According to mTASK, Mg5TeSe4 (space group Immm) (+2% biaxial strain in the (100) plane) has an average electron effective mass of 0.35 m_0. According to r²SCAN+D3(BJ), triclinic C₇H₆N₄Se (space group P-1, triclinic) has a cell volume per atom of 10.9 Å³/atom. At the HSE06+BSE level, Ni2In-type strontium fluoride (space group P6₃/mmc, hexagonal) shows a median photon energy hν for optical transitions of 11.85 eV. At the DFT-PBEsol level, tetragonal Ta₅Au₃ (space group P4/mmm, tetragonal) shows a minimum optical phonon frequency ω_min at the Γ point (imaginary modes negative) of 37.16 cm-1. At the SevenNet-0 (machine-learned potential) level, monoclinic TiMnO₄ (space group P2₁/c, monoclinic) shows a shear modulus (VRH average) of 75.28 GPa, a Hill Young's modulus EH of 196.3 GPa, a Hill-averaged Poisson ratio of 0.303, a longitudinal wave velocity of the polycrystalline aggregate of 7.693 km s⁻¹, a transverse sound velocity vt of the polycrystalline aggregate of 4.086 km s⁻¹ and a θD from the mean sound velocity of 626.1 K. According to r²SCAN+D3(BJ), orthorhombic C₂H₆IAs (space group Pbca, orthorhombic) has a formation energy of -0.21 eV atom⁻¹. According to WC, triclinic ScSeTe (space group P-1, triclinic) (remark: doubtful: it includes the strain energy of another functional's geometry) has a formation energy of -1.14 eV atom⁻¹. At the TASK level, trigonal W₅VN₆ (space group P3m1, trigonal) shows a N(E) within ~0.4 eV of EF of 0.647 states/eV per atom. According to r²SCAN+D4, Al2Si4Se11 (space group P-1) (remark: doubtful: it includes the strain energy of another functional's geometry) has a formation energy of -0.50 eV atom⁻¹. According to DFT-PBEsol, rhombohedral GeHf₆C₆Sn (space group R3m, rhombohedral) has a formation energy of -0.07 eV atom⁻¹. According to DFT-r2SCAN, monoclinic La₃In₄Ge₂ (space group C2/m, monoclinic) has a shortest In–neighbor distance in the first coordination shell of 2.705 angstrom and a longest center-to-vertex distance in the In coordination polyhedron of 2.822 angstrom. At the MACE-MPA-0 (machine-learned potential) level, tetragonal Pt₂RhCo₄Ni (space group P4/mmm, tetragonal) shows a cell volume per atom of 12.8 Å³/atom. At the HISS level, orthorhombic UVC₂ (space group Pnma, orthorhombic) (ε_[001] = +2.25%, uniaxial) shows a N(E) within ~0.4 eV of EF of 0.486 states/eV per atom. At the DFT-r2SCAN level, orthorhombic Mg₅Cu₃ (space group Cmmm, orthorhombic) shows a cell volume per atom of 16.6 Å³/atom. According to BEEF-vdW, monoclinic LiAgBi₂Se₄ (space group P2/m, monoclinic) (remark: doubtful: it includes the strain energy of another functional's geometry) has a formation energy of -0.49 eV atom⁻¹. According to SCAN, orthorhombic BaCa₂Sn (space group Cmcm, orthorhombic) has a N(E) within ~0.2 eV of EF of 0.374 states/eV per atom. At the SevenNet-0 (machine-learned potential) level, trigonal CoNiRu (space group P3m1, trigonal) shows a cell volume per atom of 12.2 Å³/atom. According to DFT-PBEsol, dolomite CaMgC₂O₆ (space group R-3, rhombohedral) (ε_[11-20] = -0.8%, uniaxial) has a strain energy per atom of 0.296 meV/atom and a uniaxial tensile stress (negative in compression) of -1.118 GPa. At the DFT-PBEsol level, Sn3GeSi8 (space group Cm) shows a formation energy of 0.20 eV atom⁻¹. At the vdW-DF-cx level, rhombohedral SbAlO₃ (space group R3m, rhombohedral) (remark: doubtful: it includes the strain energy of another functional's geometry) shows a formation energy of -2.26 eV atom⁻¹. According to DFT-r2SCAN, tetragonal Zr₃Ru₂Pt (space group P4/mmm, tetragonal) (biaxially strained by +1% in the (001) plane) has a relative change in the (001) interplanar spacing of -1.367 %. At the HSE06+D3 level, Kr (space group Fm-3m) (at 2 GPa) shows a computed electronic band gap of 8.85 eV. In experiments on Kr (solid, Fm-3m) at ambient pressure, the band gap is 11.6 eV (single crystal). According to DFT-PBEsol, HfZrIr2Co2In2 (space group P-4m2) has a unit-cell parameter a of 4.484 angstrom, a unit-cell edge length c of 6.355 angstrom, a volumetric mass density of 13.02 g/cm3 and a mean distance to the closest neighbouring atom of 2.744 angstrom. At the OFR2 level, rhombohedral CaSb₂RuO₆ (space group R3, rhombohedral) shows a N(E) within ~0.2 eV of EF of 0.396 states/eV per atom, a spin polarisation near the Fermi level of -98.81 % and a largest single-site spin moment (m_max) of 1.308 μ_B. According to DFT-HSE06, trigonal CaRhO₆Br (space group P312, trigonal) (biaxially strained by +2.4% in the (0001) plane) has a cell volume per atom of 12.5 Å³/atom. According to SG4, orthorhombic VCrIr₁₀ (space group Imm2, orthorhombic) has a N(E) within ~0.4 eV of EF of 0.859 states/eV per atom. According to GW (G₀W₀@r²SCAN), orthorhombic In₇P₃As₃Sb (space group Imm2, orthorhombic) has a computed Eg (direct) of 0.498 eV. According to DSH, orthorhombic BaSrPb₄O₆ (space group Amm2, orthorhombic) has a computed Eg (direct) of 2.625 eV. At the MEAM (force field) level, VPd3 (space group Pm-3m) shows a cell volume per atom of 14.5 Å³/atom. Experiment gives VPd3 (I4/mmm) a volume of 14.34 Å³/atom (diffraction). At the AM05 level, tetragonal PbZn₄Se₅ (space group I4/mmm, tetragonal) shows a N(E) within ~0.2 eV of EF of 0.150 states/eV per atom. At the GFN1-xTB (tight binding) level, orthorhombic B₇N₃P₃As (space group Imm2, orthorhombic) (ε_[001] = +1.6%, uniaxial) shows a strain energy per atom of 2.651 meV/atom and a uniaxial tensile stress (negative in compression) of 5.684 GPa. According to DFT-PBEsol, monoclinic Ir₂Pb₅ (space group C2/c, monoclinic) has a B0 of 86 GPa.